Task: estimate the DFT-PBEsol result for Sr5CaO6 (#12).
Answer: bulk elastic modulus 96 GPa

Task: estimate the HISS result for Lu3As2Bi (#164).
Answer: average DOS within approximately ±0.2 eV of the Fermi level 0.123 states/eV per atom

Q: What does DFT (r2SCAN) give for Mg3Zn3S4Te2 (P3m1)?
A: The directionally averaged hole effective mass (harmonic mean) is 0.450 m0.

Task: estimate the AM05 result for MoPt2Zn (#123).
Answer: average volume per atom 14 A^3/atom

Q: What does hybrid DFT (HSE06) give for V6PtGa (#200)?
A: The calculated band gap is 0.0 eV.

Measurements on unstrained GaAs (sphalerite, F-43m) find a band gap of 1.42 eV (298 K).
Task: estimate the WC result for GaAs ([110]–[001] shear strain: +2.25%).
Answer: calculated band gap 0.3 eV

Q: What does HSEsol+SOC give for InSnSb (#156) (+1.5% [0001] uniaxial strain) (remark: doubtful)?
A: The E_strain is 0.679 meV/atom.

Task: estimate the DFT-PBEsol result for Sr3ZnAl3Si2 (#189) (remark: without LO-TO splitting).
Answer: ω_max(Γ) 249 cm^-1

Task: estimate the SevenNet-l3i5 (machine-learned potential) result for Na2HOBr (#11).
Answer: Debye temperature derived from elastic moduli 237.7 K

Q: What does DFT (r2SCAN) give for Cu2PdZn4 (I4/mmm)?
A: The formation energy per atom is -0.2 eV/atom.

Q: What does DFT (r2SCAN) give for Cd4HgSSe4 (R3m) (+1.6% biaxial strain in the (0001) plane) (remark: without LO-TO splitting)?
A: The ω_max(Γ) is 268 cm^-1.

Task: estimate the MACE-MPA-0 (machine-learned potential) result for TiTa (#123) (remark: doubtful: it relaxed to a cell whose proportions differ from the given one's by over 8%).
Answer: formation energy per atom 0.1 eV/atom

Q: What does r2SCAN+SOC give for IrIn6 (#123) (ε_biax = +1.5% in the (110) plane) (remark: doubtful)?
A: The average DOS within approximately ±0.2 eV of the Fermi level is 0.461 states/eV per atom.

Q: What does DFT (r2SCAN) give for MnRe3Ga4Si4 (#107) (+1.5% [110] uniaxial strain)?
A: The average volume per atom is 13 A^3/atom.

Task: estimate the EAM (force field) result for CoPd7 (#139).
Answer: average volume per atom 14 A^3/atom

Q: What does TM give for Pt2MgGa (#123)?
A: The formation energy per atom is -0.7 eV/atom.

Task: estimate the DFT (r2SCAN) result for Mn2CoZn (P4mm).
Answer: unit-cell parameter a 2.991 Å, length of lattice vector c 6.016 Å, mass per unit volume 7.225 g/cm³ and avg. NN distance rNN 2.528 Å

Q: What does DFT (r2SCAN) give for Fe2Ni3 (#139)?
A: The average DOS within approximately ±0.2 eV of the Fermi level is 0.642 states/eV per atom, the spin polarization near the Fermi level is -53.49 % and the maximum site-projected spin moment is 2.954 μB.

Q: What does hybrid DFT (HSE06) give for EuCa2Zn2 (#65)?
A: The bulk elastic modulus is 23 GPa.

Task: estimate the DFT (r2SCAN) result for InGa5BP7 (#160) (same cell size and shape as InGa5BAs7) (remark: without LO-TO splitting).
Answer: ω_max(Γ) 661 cm^-1

Task: estimate the MACE-MPA-0 (machine-learned potential) result for Pb7Se4Te3 (#160) (remark: without LO-TO splitting).
Answer: ω_max(Γ) 168 cm^-1

In the lab, RbSrCO3F (P-6m2) shows a volume of 16.65 Å³/atom (293 K, diffraction).
Task: estimate the SevenNet-0+D3(BJ) (machine-learned potential) result for RbSrCO3F (#187).
Answer: average volume per atom 17 A^3/atom

Q: What does DFT (r2SCAN) give for Hf3RhCu2 (#123)?
A: The out-of-plane (c-axis) ρλ product is 11.69 10⁻¹⁶ Ω m².

Q: What does TM give for PtSi (#129)?
A: The average DOS within approximately ±0.4 eV of the Fermi level is 0.152 states/eV per atom.

Task: estimate the MACE-MPA-0 (machine-learned potential) result for PtNi2Ga (#119).
Answer: average volume per atom 13 A^3/atom

Q: What does GFN1-xTB (tight binding) give for zinc-blende Si0.5Ge0.5 (ε_biax = +2% in the (110) plane)?
A: The average volume per atom is 24 A^3/atom.

Task: estimate the DFT-PBEsol result for LuOsH6 (#166).
Answer: bulk elastic modulus 90 GPa

Task: estimate the hybrid DFT (HSE06) result for InGa4P3As2 (#160) (+0.5% [11-20] uniaxial strain).
Answer: calculated band gap 1.6 eV

Task: estimate the DFT-PBEsol result for MgAg2GeSe4 (I-4) (+1.6% uniaxial strain along [100]).
Answer: calculated minimum vertical band gap 0.399 eV

Q: What does DFT-PBEsol give for MgCo (#123) (remark: without LO-TO splitting)?
A: The ω_max(Γ) is 314 cm^-1.

Q: What does DFT-PBEsol give for In4P2BiSb (P3m1) (remark: without LO-TO splitting)?
A: The ω_max(Γ) is 306 cm^-1.

Task: estimate the r2SCAN+rVV10 result for Be2SnSiAs4 (#82).
Answer: calculated minimum vertical band gap 1.345 eV